Calculated properties

DFT (PBE) predicts that Zr6CN5 [C2/m, monoclinic] has a calculated band gap of 0.00 eV.
r2SCAN meta-GGA gives the (010) surface of FeNiB2 [Pmn21] (5.2 Å film) (remark: doubtful) a calculated band gap of 0.00 eV.
r2SCAN meta-GGA gives the Ag2S (010) surface [Cmcm, orthorhombic] (6.9 Å thick) a calculated band gap of 2.12 eV. As measured, bulk Ag2S (P21/c) has a band gap of 0.92 eV (powder, diffuse reflectance spectroscopy).
DFT (PBEsol) gives the wurtzite GaP (11-20) surface (3.8 Å thick) a calculated band gap of 1.92 eV. Experimentally, GaP (P63mc) has a band gap of 2.19 eV (nanostructure, film, 10 K, photoluminescence excitation).
HSEsol gives a 2D slab of C [R-3m, rhombohedral] (4L) a calculated band gap of 0.00 eV. When C (graphene) is measured, the band gap is 0.5 eV (monolayer, film, epitaxial layer periodically bonded to SiC substrate, grown at 1360 C; not free-standing graphene, angle-resolved photoemission).
vdW-DF-cx predicts that the (010) surface of CaF2 [Pmc21] (16.7 Å film) has a calculated band gap of 5.65 eV. Measurements on bulk CaF2 (Fm-3m) find a band gap of 11.92 eV.
DFT (PBEsol) gives hexagonal Lu2O3 a calculated band gap of 3.82 eV. In experiments on Lu2O3 (Ia-3), the band gap is 5.5 eV.
RPBE predicts that the (100) surface of SnSi2Ge3 [I-4m2] (8.1 Å film, hydrogen-capped) has a calculated band gap of 1.01 eV.
HSE06 hybrid DFT predicts that a 2D slab of Sn4Te3S3Se2 has a calculated band gap of 0.00 eV.
DFT-LDA predicts that the ZnCdMgTe3 (10-10) surface [P63mc, hexagonal] (11.6 Å thick) has a calculated band gap of 1.48 eV.
DFT (PBE) gives AuNi2 [C2/m, monoclinic] a calculated band gap of 0.00 eV.
DFT (PBEsol) predicts that the VZrP (001) surface [Pnma, orthorhombic] (7.8 Å thick) has a calculated band gap of 0.00 eV.